crystal	space group	case	method	remark	volume [Å³ per atom]	measured
MgCuAl	I4mm	-	rev-vdW-DF2	-	15.9	-
Ti2Zn	P63/mmc	-	HISS	doubtful: a missing or small moment may come from starting with too little spin, or none	15.9	-
V3Se	Pm-3n	-	GGA-PBEsol	-	12.7	-
Ti2Li	I4/mmm	-	GGA-PBEsol	-	17.7	-
orthorhombic PdSn	-	-	r²SCAN	-	19.5	volume = 18.74 Å³/atom (diffraction)
MnCu4In	F-43m	+2% [110] uniaxial strain	GGA-PBEsol	-	13.5	-
W2SO5	P4mm	+0.5% equibiaxial strain in (110)	HSE	-	19.4	-
CsRbV2N4	F-43m	-1% [110] uniaxial strain	GGA-PBEsol	-	17.5	-
In3GaSbAs3	R3m	-	r2SCAN+D3(BJ)-ATM	-	28.2	-
L12 Au3Cu	-	-3% [111] uniaxial strain	WC	-	15.7	unstrained Au3Cu (Pm-3m): volume = 17.07 Å³/atom (diffraction)
Sc4Zn3AgSn4	Imm2	-	r2SCAN+D3(BJ)	-	19.7	-
NbRe4	I4/mmm	-	GGA-PBEsol	-	15.2	-
1T-hafnium(IV) selenide	P-3m1	-	PET-OMAD-S+D3(BJ) (machine-learned potential)	-	22.5	-
Ba2Sr2Ti2Te3Se5	P1	-	HSE	-	33.9	-
Mg2AgGaTe4	I-42m	+1.5% [001] uniaxial strain	GGA-PBEsol	-	31.7	-
CaZn2P	Cm	-	GGA-PBEsol	-	19.7	-
rhombohedral tetraaluminium tricarbide	-	-	DFT-LDA	-	11.1	volume = 11.42 Å³/atom (diffraction)
Bi4SeS3Te2	Pm	-	r2SCAN+D3(BJ)	-	29.4	-
zinc fluosilicate (ZnSiF6)	R-3	-	HSE03	-	11.8	-
MgHg2Zn2Se5	I-4m2	-	DFT-LDA	-	25.0	-
Tl2PbGeBr6	R3	-	BLYP	-	41.9	-
TaTiSn2C4	P3m1	-	optPBE-vdW	-	15.3	-
CuCd2InSe4	Cm	-	r²SCAN	-	26.7	-
MnPt7	I4/mmm	-	r²SCAN	-	15.2	-
Pt4S2SeOTe4	Cm	-	r2SCAN+rVV10	-	20.6	-
Li2CdSnSe2Te2	C2	-	r2SCAN+rVV10	-	28.8	-
Li2PbGeS4	I-42m	-	PET-OMat-S (machine-learned potential)	-	21.4	-
Cd4Zn2SSe5	P3m1	-	PET-OMat-S (machine-learned potential)	-	27.1	-
CdSiN2	I-42d	-	DFT-LDA	-	11.5	-
InAl3N2As2	P3m1	-	DFT-LDA	-	16.9	-
AuMgCuZn	F-43m	-	r²SCAN	-	15.0	-
Nb2PtAu	P4/mmm	-	rSCAN	-	16.7	-